Computed values

When Lu [P63/mmc] (at 1 GPa) is calculated with PBEsol, the volume per atom is 27.0 Å³/atom. Experimentally, Lu (P63/mmc) at ambient pressure has a volume of 29.50 Å³/atom (diffraction).

When Ge3Si5 [P-4m2] is calculated with LDA, the ΔHf is 0.02 eV atom⁻¹.

When ScInN2 [P4/mmm] (-1% biaxial strain in the (001) plane) is calculated with PBEsol, the frequency of the lowest Γ-point optical mode (negative values denote imaginary frequencies) is 154.3 cm^-1.

When Sr2NCl [R-3m] is calculated with LDA, the elastic tensor component C33 is 102.2 GPa, the elastic tensor component C44 is 35.75 GPa, the Poisson's ratio (Hill) is 0.256, the longitudinal sound velocity vl (polycrystalline) is 4.994 km s⁻¹, the shear sound speed (polycrystalline) is 2.862 km s⁻¹ and the ΘD (elastic) is 339.9 K.

When C [Fd-3m] (+0.8% biaxial strain in the (001) plane) is calculated with PBEsol, the frequency of the lowest Γ-point optical mode (negative values denote imaginary frequencies) is 1286 cm^-1, the average κL at 300 K is 2211 W/m-K, the κL perpendicular to c at 300 K is 2206 W/m-K, the lattice contribution to the c-axis thermal conductivity at 300 K is 2220 W/m-K and the direction-averaged lattice contribution to the thermal conductivity at 300 K with every element isotopically pure is 3082 W/m-K. When unstrained C (diamond, Fd-3m) is measured, the thermal conductivity is 2000 W/(m K) (293 K), the thermal conductivity is 2000 W/(m K) and the thermal conductivity is 2000 W/(m K) (type I).

We ran PBEsol on nickeline (NiAs) [P63/mmc] (at 8 GPa) and found that its volumetric change is -4.515 %.

When ordered AlP0.5Sb0.5 [P-4m2, no. 115] (-1.2% uniaxial strain along [110]) is calculated with PBEsol, the volume per atom is 24.5 Å³/atom.

We ran PBEsol on 6H-SiC (started as P63mc (form 2)) (remark: doubtful: the k-mesh, or the interpolation on it, may be too coarse) and found that its average κL at 300 K is 365.9 W/m-K, its lattice contribution to the c-axis thermal conductivity at 300 K is 267.2 W/m-K and its direction-averaged lattice contribution to the thermal conductivity at 300 K with every element isotopically pure is 412.2 W/m-K. Experimentally, it has a thermal conductivity of 4.9 W/(cm K), or 490 W/(m K) (6H, 300 K) and a thermal conductivity of 273 W/(m K) (6H, single crystal, along c, 300 K, semi-insulating).